Simulation summary

Crystal; Space group; System; lab value; Theory; Remark; Result
trigonal PbGe6Si; P3m1, trigonal; -; -; r2SCAN; -; atomic volume 24 Å³ per atom
Ge; P42/mnm; -; Ge (diamond, Fd-3m): bulk modulus = 75 GPa (single crystal, adiabatic); r2SCAN; -; B0 59 GPa
NiPt5Cu4Ga2; C2/m; at 4 GPa; -; SOGGA; -; density of states N(E) averaged over approximately EF ± 0.4 eV 0.441 states/eV per atom
cubic TiNbMoCu; F-43m, cubic; -0.5% biaxial strain in the (001) plane; -; HSEsol; without LO-TO splitting; ω_max(Γ) 246 cm^-1
cubic BaSrRhNiO6; F-43m, cubic; -; -; r2SCAN; -; B0 150 GPa
tetragonal Ta2NbC3; P4/nmm, tetragonal; -; -; PBEsol; -; B0 335 GPa
tetragonal BaRuGa3; I4mm, tetragonal; -; -; r2SCAN; -; "mass density 6.333 g/cm^3; mean nearest-neighbor separation 2.562 Å; a-axis length 4.845 Å; lattice parameter c 10.00 Å; mean Ru-site bond distance (CN = 5) 2.450 Å"
tetragonal MnFe2ZnN; P4/mmm, tetragonal; -1% biaxial strain in the (110) plane; -; PBEsol+SOC; -; "density of states N(E) averaged over approximately EF ± 0.2 eV 1.185 states/eV per atom; largest local spin magnetic moment μ_spin 2.496 μ_B; highest atom-resolved orbital moment mL in absolute value 0.061 μ_B"
Li2CdSnBr6; R3; +1.5% biaxial strain in the (10-10) plane; -; rev-vdW-DF2; -; "strain energy Es 1.399 meV atom⁻¹; average of the two in-plane principal stresses (tension taken as positive) 0.536 GPa"
trigonal In2AlNAs2; P3m1, trigonal; -; -; PET-OMAD-S (machine-learned potential); -; "stiffness matrix element C44 26.53 GPa; ν (Hill average) 0.318; theoretical Vickers hardness (Hv, empirical model) 4.513 GPa; vL (polycrystal) 4.594 km/s; transverse sound velocity vt of the polycrystalline aggregate 2.371 km/s; elastic-constant Debye temperature TD 282.6 K"
monoclinic Cu3AsTe2Se2; C2, monoclinic; -; -; r2SCAN; -; "a-axis length 12.79 Å; cell parameter along the b axis 5.776 Å; lattice parameter c 5.778 Å; mass density 5.904 g/cm^3; mean nearest-neighbor separation 2.437 Å; ∠(a, c) of the conventional cell 116.5 °"
L21 Co2FeAl; -; -0.75% uniaxial strain along [111]; CoFe0.5Al0.5 (Pm-3m): ordered moment = 2.68 μB (film, 10 nm, for Fe, 300 K, XMCD sum rules); optB88-vdW; -; "density of states N(E) averaged over approximately EF ± 0.2 eV 0.292 states/eV per atom; mean Fermi speed 5.834 10⁵ m/s; spin polarization near EF 46.26 %; largest local spin magnetic moment μ_spin 2.689 μ_B; strain energy Es 0.688 meV atom⁻¹; longitudinal stress in uniaxial tension (+) or compression (−) -2.537 GPa"
Heusler LuCu2In; -; -; -; PBEsol; -; "electron-phonon mass enhancement parameter λ 0.323; electron mean free path at 300 K 10.07 nm"
WC-type zirconium monotelluride; -; +0.75% uniaxial strain along [11-20]; -; OFR2; -; "density of states N(E) averaged over approximately EF ± 0.2 eV 0.154 states/eV per atom; mean Fermi speed 2.614 10⁵ m/s; strain energy Es 0.371 meV atom⁻¹; longitudinal stress in uniaxial tension (+) or compression (−) 0.689 GPa"
monoclinic BaPbS2; Pm, monoclinic; -; -; r2SCAN; -; atomic volume 31 Å³ per atom
tetragonal HgPbS2; P-4m2, tetragonal; at 1.5 GPa; -; PBE0+SOC; -; atomic volume 29 Å³ per atom
ZrCuGaAl; Pmmm; -; -; r2SCAN; -; atomic volume 16 Å³ per atom
CaCl2-type RuO2; Pnnm; -; -; MACE-MPA-0 (machine-learned potential); -; frequency of the highest optical mode at Γ in the computed cell 571.5 cm^-1
InTaO4; F-43m; -; -; MACE-MPA-0+D3(BJ) (machine-learned potential); -; formation energy per atom -2.2 eV per atom
triclinic CuAgZnSiSTe3; P1, triclinic; -1.6% biaxial strain in the (001) plane; -; PBEsol; -; "strain energy Es 2.495 meV atom⁻¹; average of the two in-plane principal stresses (tension taken as positive) -1.009 GPa"
rhombohedral NaSr2TlCl6; R3, rhombohedral; -; -; PET-OMAD-S (machine-learned potential); -; "G_VRH 6.63 GPa; E_VRH 18.12 GPa; stiffness matrix element C11 32.89 GPa; stiffness matrix element C12 20.94 GPa; stiffness matrix element C13 18.96 GPa; stiffness matrix element C33 25.10 GPa"
orthorhombic MgHg2Te3; Imm2, orthorhombic; at 6 GPa; -; r2SCAN; -; atomic volume 31 Å³ per atom
trigonal Co3Ag2Cu3; P3m1, trigonal; -; -; PBEsol+DMFT; -; "largest local d moment surviving at long times in the paramagnet 1.259 μ_B; largest instantaneous d-shell magnetic moment 1.762 μ_B; m*/m_band 2.949"
tetragonal KMg4Sb3; P4/mmm, tetragonal; at 2 GPa; -; r2SCAN; without LO-TO splitting; ω_max(Γ) 290 cm^-1